{"formula": "ilmenite-type O3SnTi", "xc": "r2SCAN+rVV10", "V/N [Å3/atom]": 15.2}
{"formula": "Mo3S4Zn", "sg": "P1, no. 1", "xc": "r²SCAN", "enthalpy of formation [eV atom⁻¹]": -0.78}
{"formula": "InLaPd2", "sg": "P6_3/mmc, no. 194", "xc": "r²SCAN", "V/N [Å3/atom]": 22.1, "expt.": "volume 21.84 Å³/atom (293 K, diffraction)"}
{"formula": "SrAl2O4", "sg": "Pnma", "xc": "r²SCAN", "enthalpy of formation [eV atom⁻¹]": -3.16, "expt.": "SrAl2O4 (P21): formation enthalpy -2340.5 kJ/mol (298 K)"}
{"formula": "AuCsSe3", "sg": "C2/c, no. 15", "case": "gap: HSE06, wavelength: 589, thickness: 500", "xc": "r2SCAN+rVV10", "calculated Kane energy at the minimum direct band gap [eV]": 0.35}
{"formula": "B4CoNp", "sg": "Pbam, no. 55", "xc": "PBEsol", "V/N [Å3/atom]": 9.1}
{"formula": "Bi3O3(OH)Cl2", "sg": "P1", "xc": "G0W0@r2SCAN (with r2SCAN's spin-orbit coupling added)", "calculated direct bandgap Eg,dir (G0W0 with SOC) [eV]": 4.02, "calculated energy of the minimum direct gap above Eg in G₀W₀ with SO coupling [eV]": 0.13}
{"formula": "HfO3Tl2", "sg": "Cmcm, no. 63", "xc": "DD-r2SCANH with spin-orbit coupling", "calculated E_gap [eV]": 3.25}